Calculated properties

antifluorite Li$_2$Se(111) surface, 17.4 Å film
functional: r2SCAN
surface energy: 0.3 J/m2

CaCu5-type LaNi$_5$
functional: PBEsol
energy of formation: -0.3 eV/atom
lab value: formation enthalpy = -158.9 kJ/mol (CaCu5 type)

S$_4$TaW (P$\bar{6}$m2, hexagonal), Nb$_{W}$, 1 in 4
functional: rev-vdW-DF2
substitution energy: -0.9 eV

C$_3$GeSi$_3$Sn(11$\bar{2}$0) surface (R3m, rhombohedral), 5.0 Å film
functional: PBEsol
work function: 4.6 eV

AlNi$_3$Zn$_2$ (P4/mmm, tetragonal), neutral V$_{Ni}$ (14-fold site), 24-atom cell, from the pure elements
functional: PBE
defect formation energy: 1.1 eV

AsNb$_2$P(010) surface (Imm2, orthorhombic), 3.4 Å film
functional: PBE
remark: doubtful: the gap is so narrow that the bands may be crossed or inverted
computed band gap: 0.1 eV

AlGaPSb(11$\bar{2}$0) surface (P3m1, trigonal), 6.2 Å film
functional: HSE06
computed smallest direct gap: 1.490 eV

AlIn$_2$P$_3$(010) surface (Cc, monoclinic), 10.5 Å film
functional: PBEsol
electron affinity: 3.9 eV

T′-phase CuLa$_2$O$_4$(100) surface, 7.9 Å film
functional: r2SCAN
remark: doubtful
density of states within about 0.2 eV of the Fermi level: 0.345 states/eV per atom

Sn3S5Se (P3m1), Br substituting for S (site 2 of 5), 1 in 20
functional: PBE+D3(BJ)
lattice constant a: 3.710 Å
lattice constant c: 17.70 Å
mean distance from the doped site to its 3 nearest neighbours: 2.866 Å
change in volume per atom: 1.249 %

Ge$_3$Sn (P3m1, trigonal)
functional: PET-OMAD-S (machine-learned potential)
volume: 26 Å³/atom

Ag$_5$NiSn$_2$ (Pmm2, orthorhombic)
functional: r2SCAN
density of states within about 0.4 eV of the Fermi level: 0.336 states/eV per atom

L12 Au$_3$Pt
functional: PBE
energy of formation: 0.0 eV/atom

fcc Co(111) surface, 14.2 Å film
functional: PBEsol
remark: doubtful: it includes the strain energy of another functional's geometry
surface energy: 2.5 J/m2
lab value: Co (Fm-3m): mean surface energy = 2.282 J/m² (high temperature, near melting point)

Ge$_2$MnNi$_2$(001) surface (Cmcm, orthorhombic), 5.0 Å film
functional: PBEsol
remark: doubtful: it includes the strain energy of another functional's geometry
surface energy: 1.2 J/m2

TiS2 (P42/mnm)
functional: PBE
remark: doubtful: it includes the strain energy of another functional's geometry
energy of formation: -1.2 eV/atom
lab value: TiS2 (P-3m1): formation enthalpy = -407 kJ/mol (powder, thermochemical tables of Kubaschewski et al.)

BaCa$_2$Cl$_2$N$_2$Sr (R3m, rhombohedral), Te$_{Cl}$ (next to 3 Ca and 3 Sr), 1 in 8
functional: PBE
substitution energy: 3.0 eV

BGeLiO$_4$(100) surface (I$\bar{4}$, tetragonal), 6.8 Å film
functional: PBEsol
surface energy: 1.2 J/m2

CdS$_2$Se$_2$Zn$_3$ (Cmm2, orthorhombic)
functional: HSE06@PBE
computed widest gap near the Fermi level: 2.325 eV
computed gap between filled and empty levels: 2.325 eV

Hf$_3$S$_3$Se$_7$Zr$_2$ (P3m1, trigonal), neutral V$_{Zr}$ (site 1 of 2), 45-atom cell
functional: r2SCAN
remark: doubtful: the moment doesn't fit the electron count, so bands are partly filled on this k-mesh
net spin moment of the cell: 2.962 μB
largest spin moment on one atom: 0.329 μB

Cd3HgS4 (Cm)
functional: LAK
remark: doubtful: it includes the strain energy of another functional's geometry
energy of formation: -0.7 eV/atom

OsS$_2$(100) surface (Pnnm, orthorhombic), 13.5 Å film
functional: PBEsol
surface energy: 2.4 J/m2

O$_6$Ta$_2$Zn (C2, monoclinic)
functional: PET-OMAD-S+D3(BJ) (machine-learned potential)
volume: 12 Å³/atom
lab value: O6Ta2Zn (Pbcn): volume = 11.32 Å³/atom (diffraction)

HfN$_6$Ti$_3$Zr$_2$ (Cm, monoclinic), S$_{N}$ (next to 1 Hf, 3 Ti and 2 Zr), 4.17% S
functional: PBEsol
density of states within about 0.4 eV of the Fermi level: 0.385 states/eV per atom